DFT results

Crystal  Symmetry  System  Theory  Remark  Result  measured
SnSi3O8  C2/m  -  r2SCAN  without LO-TO splitting  highest phonon wavenumber at q = 0 (without LO–TO splitting) 902 cm^-1  -
Li-Tl compound Li₃Tl  Fm3̄m, No. 225  -  PET-OMAD-S (machine-learned potential)  -  mean atomic volume 17.9 Å³ per atom  volume = 18.55 Å³/atom (diffraction)
Rb₂TeO₄ (rubidium tellurate)  I4/mmm, No. 139  -  PBEsol  -  static dielectric constant 14.9  -
BaSrF₄ (barium strontium fluoride)  P4/nmm, No. 129  superlattice period 2 + 2  PBEsol  -  static dielectric constant 7.9  -
InAl2B2N5  Imm2  -  optPBE-vdW  -  bulk modulus K 217 GPa  -
Mn2CoAl  F-43m  -3% biaxial strain in the (110) plane  HSE06  -  calculated VBM–CBM gap 0.00 eV  -
W3MoRu2  Cmmm  on the lattice of Nb3MoRu2  HSE06  -  electronic density of states near the Fermi level (within about 0.2 eV) 0.639 states/eV per atom  -
AsTeBr  P6₃mc, No. 186  -  rev-vdW-DF2  -  hole conductivity effective mass (directional harmonic mean) 0.584 m_0; shear modulus (VRH average) 16.70 GPa; E_VRH 41.61 GPa; elastic stiffness coefficient c11 66.08 GPa; elastic stiffness coefficient c12 21.13 GPa  -
CoPdPt₂N (cobalt palladium platinum nitride)  P4/mmm, No. 123  -  WC  -  electronic density of states near the Fermi level (within about 0.2 eV) 1.298 states/eV per atom; near-EF spin polarization -41.75 %; largest local spin magnetic moment μ_spin 1.585 μB  -
V-Ag-Zn compound VAgZn₂  P4/mmm, No. 123  -  PBEsol  -  ⟨ρλ⟩ (orientational average) 11.02 10⁻¹⁶ Ω m²; resistivity–mean free path product in the basal plane 10.11 10⁻¹⁶ Ω m²; ρ0 × λ (∥ c) 13.42 10⁻¹⁶ Ω m²; Hill-averaged Poisson ratio 0.337; longitudinal wave velocity of the polycrystalline aggregate 4.890 km s⁻¹; transverse acoustic velocity vT in polycrystalline form 2.425 km s⁻¹  -
In₃Hg₂CdSb₃S₃  Cm, No. 8  -  PBEsol  -  mean atomic volume 30.1 Å³ per atom  -
Cs-Rb-Au-Bi compound Cs₃RbAu₂Bi₂  Pm, No. 6  -  r²SCAN+SOC  doubtful  hole conductivity effective mass (directional harmonic mean) 1.700 m_0  -
TaTiSi2P2  P4mm  -  PET-OMAD-S (machine-learned potential)  -  mean atomic volume 14.6 Å³ per atom  -
Na₂MnSnSe₄ (sodium manganese tin selenide)  I4̄, No. 82  -  PBEsol  -  calculated VBM–CBM gap 0.78 eV  -
CaSiO₃ (calcium metasilicate)  P2₁2₁2₁, No. 19  -  r2SCAN  -  mean atomic volume 13.5 Å³ per atom  CaSiO3 (P-1): volume = 13.23 Å³/atom (diffraction)
Sr₂ScAlO₆ (strontium scandium aluminum oxide)  Fm3̄m, No. 225  -  r2SCAN  -  mean atomic volume 12.3 Å³ per atom  -